Calculated properties

NbMoN2 in Pmm2 (on the lattice of WMoN2) was studied in DFT (PBEsol), where its resistivity at 300 K equals 15.8 μΩ cm. trigonal HfTaCN in P3m1, trigonal was studied in DFT (r2SCAN), where its resistivity at 300 K equals 28.9 μΩ cm. trigonal HfTi2CN2 in P-3m1, trigonal was studied in DFT (PBEsol), where its resistivity at 300 K equals 16.3 μΩ cm. In the lab, Nb (Im-3m) shows a resistivity of 12.5 μΩ cm (standard conditions). Within DFT (r2SCAN), Nb in Im-3m is found to have a resistivity at 300 K of 19.4 μΩ cm. In experiments on unstrained CaSi2 (3-layer polytype, R-3m), the resistivity is 33.2 μΩ cm (polycrystal, 273 K). 3R-calcium disilicide (uniaxially strained by +2.4% along [1-100], zero transverse strain) was studied in DFT (PBEsol), where its resistivity at 300 K equals 33.3 μΩ cm. NaCl-type indium monotelluride (-3% isotropic strain within the (111) plane) was studied in DFT (r2SCAN), where its resistivity at 300 K equals 21.8 μΩ cm. Within DFT (PBEsol), CsCl-type AuY (remark: doubtful) is found to have a resistivity at 300 K of 29.1 μΩ cm. In the lab, unstrained LaB6 (simple cubic, CsCl-type, Pm-3m) shows a resistivity of 15 μΩ cm (293 K). cubic lanthanum hexaboride (LaB6) in Pm-3m, cubic (+2% uniaxial deformation along [001]) was studied in DFT (PBEsol), where its resistivity at 300 K equals 7.8 μΩ cm. Experimentally, WC (WC type, P-6m2) at ambient pressure has a resistivity of 19.2 μΩ cm. Within DFT (PBEsol), hexagonal tungsten carbide (at p = 2.5 GPa) is found to have a resistivity at 300 K of 10.8 μΩ cm. trigonal ZrNbCN in P3m1, trigonal was studied in DFT (PBEsol), where its resistivity at 300 K equals 20.5 μΩ cm. In experiments on unstrained Li (Im-3m), the resistivity is 8.47 μΩ cm (273 K). Within DFT (r2SCAN), face-centered cubic lithium (+1.2% isotropic strain within the (110) plane) is found to have a resistivity at 300 K of 8.7 μΩ cm. In the lab, IrO2 (P42/mnm) at ambient pressure shows a resistivity of 50 μΩ cm (300 K). rutile iridium oxide (at p = 1.5 GPa) was studied in DFT (PBEsol), where its resistivity at 300 K equals 7.8 μΩ cm.